DFT results

crystal & symmetry & system & theory & remark & result & experimental value \\
\hline
cubic AgInCr$_4$Se$_8$ & F$\bar{4}$3m, No. 216 & - & PBEsol & - & average DOS within approximately ±0.4 eV of the Fermi level 0.121 states/eV per atom; spin polarization near E$_F$ 52.14 %; maximum site-projected spin moment 2.768 μ_B & - \\
fluorite TiO$_2$ & - & at 6 GPa & r2SCAN & - & cell length a 4.761 Å; ρ$_{calc}$ 4.917 g/cm³; average nearest-neighbor distance 2.061 Å; shortest Ti nearest-neighbor distance 2.061 Å & TiO2 (rutile, P42/mnm) at ambient pressure: density 4.23 g/cm³ \\
fluorite-type CoSi$_2$ & Fm$\bar{3}$m, No. 225 & at 3 GPa & r2SCAN & - & atomic volume 12.3 Å³/atom & CoSi2 (Fm-3m) at ambient pressure: volume 12.87 Å³/atom (diffraction) \\
cubic Rh$_2$Bi & Fm$\bar{3}$m, No. 225 & - & vdW-DF-cx & - & atomic volume 19.9 Å³/atom & - \\
monoclinic TiO & C2/m, No. 12 & -1% biaxial strain in the (001) plane & PBE & - & strain energy 2.827 meV per atom; mean in-plane normal stress in the tension-positive convention -4.221 GPa & - \\
trigonal Al$_3$NP$_2$ & P3m1, No. 156 & - & PET-MAD-S 1.6 (machine-learned potential) & - & B$_0$ 97 GPa & - \\
tetragonal Cr$_2$SO$_6$ & P4$_2$/mnm, No. 136 & - & PBE+U & - & total magnetic moment per atom 0.00 μ_B/atom & - \\
tetragonal Cd$_2$HgS$_3$ & I$\bar{4}$m2, No. 119 & +2% biaxial strain in the (001) plane, other dimensions held & PET-OMat-S+D3(BJ) (machine-learned potential) & without LO-TO splitting & ω$_{max}$(Γ) 261 cm-1 & - \\
trigonal Co$_3$PdNi$_2$ & P3m1, No. 156 & - & EAM (force field) & - & elastic stiffness constant C$_{44}$ 57.46 GPa; isotropic Poisson ratio (VRH) 0.337; polycrystalline P-wave velocity 5.263 km s⁻¹; transverse acoustic velocity v$_T$ in polycrystalline form 2.610 km s⁻¹; Debye characteristic temperature from elastic data 382.6 K & - \\
3R-WS$_2$ & - & - & GFN1-xTB (tight binding) & - & atomic volume 16.9 Å³/atom & volume 17.74 Å³/atom (diffraction) \\
fluorite-type PtGa$_2$ & - & on the lattice of AuGa2 & PBEsol & - & average nearest-neighbor distance 2.634 Å; average Pt-site bond length (8 nearest neighbors) 2.634 Å & - \\
hexagonal Ge2Sb2Te5 & P-3m1 & +2% uniaxial strain along [11-20], other dimensions held & rev-vdW-DF2 & doubtful: the gap is so narrow that the bands may be inverted & reciprocal of the direction-averaged inverse hole effective mass 0.056 mₑ & - \\